Calculated properties

Calculations on Zr2VW in R-3m with rev-vdW-DF2 yield a net magnetic moment of 0.00 μB per atom.
Calculations on Sc4N2O3 in C2/m with r2SCAN (remark: doubtful) yield a hole mass (harmonic mean over directions) of 3.060 m_e.
Calculations on CaSc2Pt3 in P4/mmm with MACE-MPA-0 (machine-learned potential) yield a formation energy of -1.15 eV per atom.
With OFR2, we obtain for BaGa3Al in I4mm a density of states within about 0.2 eV of the Fermi level of 0.288 states/eV per atom.
With PBEsol, we obtain for CuGeAs2 in I-42d a density of 5.643 g/cm³, a mean distance to the nearest neighbour of 2.361 Å, a lattice constant a of 5.554 Å, a lattice constant c of 10.91 Å and a mean distance from the Cu site to its 4 nearest neighbours of 2.330 Å.
Calculations on Ba3Mg2 in P-3m1 with rSCAN yield a density of states within about 0.2 eV of the Fermi level of 1.273 states/eV per atom.
With r2SCAN, we obtain for CsRb2BiF6 in R3 (-0.5% biaxial strain in the (0001) plane) a lattice constant a of 6.913 Å, a lattice constant c of 16.90 Å, a density of 4.465 g/cm³, a mean distance to the nearest neighbour of 2.428 Å, a shortest distance from F to its first shell of neighbours of 2.206 Å and a longest distance from F to its first shell of neighbours of 2.332 Å.
Calculations on CaSrSTe in R3m with optB88-vdW yield a lowest optical phonon at the zone centre (negative if imaginary) of 108.2 cm⁻¹.
With PBEsol, we obtain for TiGaSi in Cmcm (at 9 GPa) a density of states within about 0.2 eV of the Fermi level of 0.475 states/eV per atom.
With MACE-MPA-0 (machine-learned potential), we obtain for Mg2Cd2Hg2TeS5 in C2 (+3% strain along [010], no Poisson relaxation) an energy relative to the unstrained cell of 3.921 meV/atom and a uniaxial stress, positive in tension of 1.524 GPa.
With PBEsol, we obtain for HgSn2ZnSe4 in C2/m a formation energy of -0.34 eV per atom.
Calculations on RbMgH2F in P4/mmm (uniaxial [110] strain of +2.25%) with PBEsol+D4 yield an energy relative to the unstrained cell of 1.718 meV/atom and a uniaxial stress, positive in tension of 1.796 GPa.
Calculations on cubic cadmium(II) fluoride (uniaxial [111] strain of -2.25%) with PBEsol+D3 yield a volume of 12.9 Å³ per atom. Experimentally, unstrained CdF2 (Fm-3m) has a volume of 13.03 Å³/atom (diffraction).
Calculations on CoCu2In2 in P3m1 (at 4 GPa) with BLYP yield a density of states within about 0.2 eV of the Fermi level of 0.769 states/eV per atom.
Calculations on Cu3N in Pm-3m (+2.4% biaxial strain in the (110) plane, other dimensions held) with HSE06 yield a mean distance to the nearest neighbour of 1.938 Å, a shortest distance from N to its first shell of neighbours of 1.932 Å and a longest distance from N to its first shell of neighbours of 1.955 Å.
Calculations on ScAlN2 in P3m1 (+2% biaxial strain in the (11-20) plane, other dimensions held) with HSE06 yield a calculated band gap of 4.20 eV.